Simulation summary

[r2SCAN meta-GGA] trigonal CsLiZrF6 [P312]: volume = 18.5 Å³ per atom
[r2SCAN meta-GGA] Pd3Si4 [C2/m], +1% biaxial strain in the (100) plane: volume = 15.9 Å³ per atom
[r2SCAN meta-GGA] rhombohedral BaSrRhPb [R3m]: volume = 40.9 Å³ per atom
[DFT (PBEsol)] orthorhombic Co2PdSiO4 [Fmm2], +3% biaxial strain in the (001) plane: volume = 11.4 Å³ per atom
[SevenNet-l3i5 (machine-learned potential)] CoPtPdNi5 [P4/mmm]: volume = 12.2 Å³ per atom
[r2SCAN meta-GGA] tetragonal CsKCa2As2 [P4mm]: volume = 35.5 Å³ per atom
[r2SCAN meta-GGA] tetragonal Sc5Ag4Cd [P4/mmm]: volume = 20.3 Å³ per atom
[MACE-MPA-0 (machine-learned potential)] tetragonal AgCuSeO4 [I-4] (remark: doubtful: it relaxed to a cell whose proportions differ from the given one's by over 8%): volume = 15.7 Å³ per atom
[r2SCAN+rVV10] monoclinic PbGe3SSe3 [Cm]: volume = 24.0 Å³ per atom
[DFT (PBEsol)] orthorhombic MoSi3C4 [Fmm2], Amm2 order (remark: doubtful: it relaxed to a cell whose proportions differ from the given one's by over 8%): volume = 11.1 Å³ per atom
[DFT (PBEsol)] double perovskite LiLa2RuO6, -2% uniaxial strain along [100]: volume = 12.0 Å³ per atom [observed: unstrained LiLa2RuO6 (P21/c): volume = 12.20 Å³/atom (diffraction)]
[PET-OMat-S (machine-learned potential)] tetragonal Mn2CuGaN [P4/mmm] (remark: not the ground state): volume = 11.4 Å³ per atom
[HSE06 hybrid DFT] tetragonal Re2AlGaSi2 [I-4m2]: volume = 13.4 Å³ per atom
[DFT (PBEsol)] hexagonal K2WF6 [P-62m]: volume = 13.4 Å³ per atom
[DFT (PBEsol)] tetragonal Hf2CoIn [P4/mmm]: volume = 18.1 Å³ per atom
[r2SCAN-L] Li2SnSTe2 [P3m1]: volume = 23.9 Å³ per atom
[r2SCAN meta-GGA] Ti4N3O [Cmmm]: volume = 9.6 Å³ per atom
[rev-vdW-DF2] monoclinic NaSnBr3 [P21]: volume = 32.0 Å³ per atom
[PET-OMat-S (machine-learned potential)] monoclinic CdSn2HgSe4 [P2/m]: volume = 25.9 Å³ per atom
[SCAN+rVV10] NiGe [C2/m]: volume = 13.2 Å³ per atom [observed: NiGe (Pnma): volume = 13.40 Å³/atom (diffraction)]
[DFT (PBEsol)] Pb5Se6 [C2/m]: volume = 29.0 Å³ per atom
[r2SCAN meta-GGA] LiCaLuF6 [P3]: volume = 11.2 Å³ per atom
[DFT (PBEsol)] monoclinic NiAg2Sn4 [C2/m]: volume = 20.8 Å³ per atom
[DFT (PBEsol)] tetragonal Ni5GaAs [P4/mmm]: volume = 11.8 Å³ per atom
[DFT-LDA] tetragonal Ca2Zr2N5 [P4/mmm]: volume = 14.5 Å³ per atom
[DFT (PBEsol)] IrNiSi [P4/nmm], at 3 GPa: volume = 12.1 Å³ per atom
[CHGNet 0.3.0 (machine-learned potential)] TiSi3NbC5 [P3m1], -0.5% uniaxial strain along [0001]: volume = 11.6 Å³ per atom
[vdW-DF2] rhombohedral NaLiSn2Cl6 [R3]: volume = 27.9 Å³ per atom
[HSE06 hybrid DFT] LuCuSSe [C2/m]: volume = 21.6 Å³ per atom
[r2SCAN meta-GGA] orthorhombic BeCu2ZrS4 [Ama2]: volume = 17.7 Å³ per atom
[PET-OMat-S (machine-learned potential)] tetragonal HfTiIr4Zn2 [I-4m2], -1.6% biaxial strain in the (001) plane: volume = 15.1 Å³ per atom
[MACE-MPA-0 (machine-learned potential)] monoclinic RuAgCu2 [P2/m]: volume = 14.1 Å³ per atom